With r²SCAN, we obtain for β-cristobalite SiO2 (I-42d) (at 4 GPa) a relative volume change of -13.51 %.

With GGA-PBE, we obtain for argutite (GeO2) ((001)-plane biaxial strain: -2.4%) a strain energy of 11.18 meV per atom and a ⟨σ∥⟩ (tension positive) of -7.786 GPa.

With GGA-PBEsol, we obtain for CuZnN (F-43m) (remark: without LO-TO splitting) an ω_max(Γ) of 197 1/cm.

With RPBE, we obtain for β-Mg2Si (uniaxial strain ∥ [111]: +2%) a calculated VBM–CBM gap of 0.20 eV. In the lab, unstrained Mg2Si (Fm-3m) shows a band gap of 0.77 eV (extrapolated to 0 K).

With rev-vdW-DF2, we obtain for B2AsSb (P-4m2) (+3% (100) biaxial strain, out-of-plane dimension fixed) a calculated minimum direct band gap of 0.701 eV.

Calculations on antifluorite Li2Se (uniaxial strain ∥ [001]: +0.8%) with PET-OMAD-S (machine-learned potential) yield an average volume per atom of 17.6 Å3/atom. In the lab, unstrained Li2Se (Fm-3m) shows a volume of 18.05 Å³/atom (diffraction).

With PET-OMAD-S (machine-learned potential), we obtain for Hf2N2S (P-3m1) a lattice thermal conductivity (κxx + κyy + κzz)/3 at 300 K of 14.04 W/(m K), a 300 K lattice thermal conductivity (LTC) transverse to the c axis of 17.41 W/(m K), a c-axis phonon thermal conductivity κph at T = 300 K of 7.313 W/(m K) and an average κL at 300 K (isotopically pure) of 14.26 W/(m K).

Calculations on cubic perovskite CsCdF3 (Pm-3m) (+2% (001) biaxial strain, out-of-plane dimension fixed) with rSCAN yield a strain energy of 4.960 meV per atom and a ⟨σ∥⟩ (tension positive) of 2.807 GPa.

Calculations on Zr2TiC3 (P-3m1) with PBEsol+SOC (remark: doubtful: it includes the strain energy of another functional's geometry) yield a ΔHf of -0.88 eV/atom.

Calculations on PtZn (P4/mmm) (same cell size and shape as NiZn) with GGA-PBE yield a calculated VBM–CBM gap of 0.00 eV.

Calculations on 2H-SiC (P63mc) (under 5 GPa pressure) with GW (G₀W₀@PBE) yield a calculated minimum direct band gap of 5.049 eV. Experiment gives SiC (3C, F-43m) at ambient pressure a smallest direct gap of 5.8 eV (X5v-X1c critical point transition, assigned with band calculation, reflectivity).

Calculations on rock-salt YN (Fm-3m) with r²SCAN yield a calculated minimum direct band gap of 0.993 eV. Experimentally, YN (Fm-3m) has a smallest direct gap of 1.45 eV (powder, optical absorption edge).

With GGA-PBEsol, we obtain for B3 AlP (under +0.75% shear between [001] and [110]) a minimum optical phonon frequency ω_min at the Γ point (imaginary modes negative) of 434.2 1/cm, a lattice thermal conductivity (κxx + κyy + κzz)/3 at 300 K of 86.22 W/(m K) and an average κL at 300 K (isotopically pure) of 86.22 W/(m K). In experiments on unstrained AlP (F-43m), the thermal conductivity is 0.9 W/(cm K) (300 K).

With GGA-PBE, we obtain for ZrVSi2 (P4/mmm) a mean density of states in a window of roughly ±0.2 eV centred on EF of 0.784 states/eV per atom and an average vF of 2.874 10⁵ m/s.

Calculations on TaRu3 (Pm-3m) with GGA-PBEsol (remark: without LO-TO splitting) yield an ω_max(Γ) of 209 1/cm.

Calculations on zinc-blende ZnS (F-43m) ((001)-plane biaxial strain: +1.6%) with PET-OMat-S (machine-learned potential) yield an average volume per atom of 20.5 Å3/atom. Measurements on unstrained ZnS (F-43m) find a volume of 20.51 Å³/atom (diffraction).